Task: estimate the BEEF-vdW result for the (010) surface of Ba3Cu2O5 [Immm] (4.0 Å film).
Answer: conduction band minimum below the vacuum level 3.36 eV

Q: What does MS-B86bl give for a P-on-N substitution (5-fold site) in tetragonal Nb4N5 [I4/m, no. 87] (1 out of 20) (remark: doubtful: it includes the strain energy of another functional's geometry)?
A: The energy of substitution is 2.67 eV.

Q: What does r2SCAN+D3(BJ) give for NbV2Sn2S10 [P-3m1]?
A: The a-axis length is 3.467 Å and the c is 29.00 Å.

Q: What does vdW-DF2 give for a neutral Ge vacancy (site 6 of 6) in Sn4Ge3 [P1] (28-atom cell, Sn-rich) (remark: doubtful: it includes the strain energy of another functional's geometry)?
A: The E_f is 0.34 eV.

Task: estimate the OFR2 result for cubic FeIr3 [Pm-3m, no. 221].
Answer: D(E) averaged from about 0.4 eV below to about 0.4 eV above EF 1.091 states/eV per atom and spin polarisation near the Fermi level 27.83 %

Q: What does HSE06 hybrid DFT give for the (101) surface of Zr2Sn [I4/mcm] (8.7 Å film)?
A: The D(E) averaged from about 0.2 eV below to about 0.2 eV above EF is 0.537 states/eV per atom.

Task: estimate the N12 result for MoRh5Ga4 [P4/mmm] (remark: doubtful: it includes the strain energy of another functional's geometry).
Answer: E_form -0.68 eV atom⁻¹

Task: estimate the LDA+U result for cubic TbB12 [Fm-3m, no. 225].
Answer: net magnetization 0.47 μB per atom

Task: estimate the AM05 result for orthorhombic La2Zn4Al3Si [C222, no. 21].
Answer: D(E) averaged from about 0.4 eV below to about 0.4 eV above EF 0.287 states/eV per atom

Task: estimate the PET-OMAD-S (machine-learned potential) result for orthorhombic VMo3Ru12 [Imm2, no. 44].
Answer: E_form -0.08 eV atom⁻¹

Q: What does DD-RSH-CAM give for Cl substituting for Se (site 2 of 2) in Na2PdSe2 [Cmc21] (8.33% Cl) (remark: doubtful: a hybrid seldom loses a moment, so this one has probably kept a false state from its start)?
A: The calculated largest eigenvalue gap in the neighborhood of the Fermi level is 1.405 eV, the calculated ε(lowest unoccupied) − ε(highest occupied) is 0.000 eV, the M_tot per cell is 0.000 Bohr magnetons and the largest on-site spin moment is 0.000 Bohr magnetons.

Task: estimate the HISS result for hexagonal RuAl6Si2(10-10) surface [P-62m, no. 189] (film thickness 11.7 Å).
Answer: calculated VBM–CBM gap 0.00 eV

Q: What does HSE06 hybrid DFT give for rhombohedral Ca2AsI [R-3m, no. 166]?
A: The a-axis length is 4.395 Å, the c is 22.43 Å, the density is 3.744 g cm⁻³, the average nearest-neighbor distance is 3.044 Å and the smallest interatomic separation is 2.917 Å.
In experiments on it, a = 4.397, c = 22.29 Å (diffraction).

Q: What does r2SCAN meta-GGA give for a neutral Al vacancy in rhombohedral IrAlF6 [R-3, no. 148] (32-atom cell, chemical potentials of the pure elements)?
A: The E_f is 10.63 eV.

Q: What does DFT-LDA give for rhombohedral Na2YAgI6 [R3, no. 146]?
A: The calculated largest eigenvalue gap in the neighborhood of the Fermi level is 2.872 eV and the calculated ε(lowest unoccupied) − ε(highest occupied) is 2.872 eV.

Task: estimate the r2SCAN meta-GGA result for monoclinic Ba2InTe4 [P21/m, no. 11].
Answer: E_form -1.36 eV atom⁻¹

Q: What does r2SCAN+SOC give for orthorhombic Sc2Pt5Zn(100) surface [Pbam, no. 55] (film thickness 13.9 Å) (remark: doubtful: it includes the strain energy of another functional's geometry)?
A: The surface energy γ is 2.11 J/m².

Q: What does PBEsol+D3(BJ) give for the (100) surface of RbBaBr3 [Pmmn] (9.8 Å film)?
A: The E_vac − E_VBM is 5.44 eV.

Q: What does r2SCAN+D3(BJ) give for monoclinic FrVTe2(001) surface [C2/c, no. 15] (film thickness 5.6 Å)?
A: The net magnetization is 0.50 μB per atom.

Task: estimate the HISS result for tetragonal CoPtNi2(100) surface [I-4m2, no. 119] (film thickness 3.6 Å) (remark: doubtful: it includes the strain energy of another functional's geometry).
Answer: surface energy γ 1.56 J/m²

Task: estimate the r2SCAN0 result for 6H hexagonal perovskite Ba3SrTa2O9.
Answer: calculated largest eigenvalue gap in the neighborhood of the Fermi level 6.933 eV and calculated ε(lowest unoccupied) − ε(highest occupied) 6.933 eV

Task: estimate the TASK result for a Sn-on-Nb substitution in tetragonal NbAsO5 [P4/n, no. 85] (1 out of 4).
Answer: calculated largest eigenvalue gap in the neighborhood of the Fermi level 3.873 eV

Task: estimate the DFT (PBEsol) result for a Rh-on-Co substitution (site 5 of 6) in trigonal Ru3Co6Cu5 [P3m1, no. 156] (16.7% Rh doping) (remark: doubtful).
Answer: D(E) averaged from about 0.4 eV below to about 0.4 eV above EF 0.998 states/eV per atom, spin polarisation near the Fermi level -18.84 %, M_tot per cell 5.723 Bohr magnetons and largest on-site spin moment 1.747 Bohr magnetons

Task: estimate the DFT (PBEsol) result for monoclinic CaMg3Zn(010) surface [P21/m, no. 11] (film thickness 6.4 Å).
Answer: vacuum work function 3.31 eV

Q: What does PET-MAD-S 1.6 (machine-learned potential) give for tetragonal MgTaOs2 [P4/mmm, no. 123]?
A: The C44 is 91.95 GPa, the Poisson's ratio (Hill) is 0.254, the speed of sound (longitudinal, polycrystalline) is 4.421 km/s, the polycrystalline shear wave velocity is 2.538 km/s and the Debye temperature (elastic) is 336.3 K.

Q: What does HSE06 hybrid DFT give for tetragonal Mg4In5Ga(110) surface [P4/mmm, no. 123] (film thickness 9.1 Å) (remark: doubtful: it includes the strain energy of another functional's geometry)?
A: The surface energy γ is 0.60 J/m².

Task: estimate the r2SCAN meta-GGA result for a (010)-cut slab of CdNiF4 (~10 Å thick ({110} of the parent tetragonal lattice), outermost F replaced by Cl).
Answer: E_vac − E_VBM 6.54 eV

Task: estimate the HSE06 hybrid DFT result for hexagonal HfZr7N8 [P-6m2, no. 187].
Answer: bulk modulus B0 270 GPa

Task: estimate the N12 result for the (101) surface of Ba5CaMg4 [P4/mmm] (4.2 Å film).
Answer: D(E) averaged from about 0.2 eV below to about 0.2 eV above EF 1.969 states/eV per atom

Q: What does r2SCAN meta-GGA give for a neutral Ti vacancy (site 1 of 4) in monoclinic Ti8Al3 [C2/m, no. 12] (Al-rich case, periodic cell with 33 atoms)?
A: The E_f is 1.90 eV.

Task: estimate the r2SCAN meta-GGA result for rhombohedral Nb2AuC [R-3m, no. 166].
Answer: a-axis length 3.165 Å and c 20.79 Å

Q: What does mBEEF give for monoclinic Zn3Ta2O8 [C2/c, no. 15] (remark: doubtful: it includes the strain energy of another functional's geometry)?
A: The E_form is -2.40 eV atom⁻¹.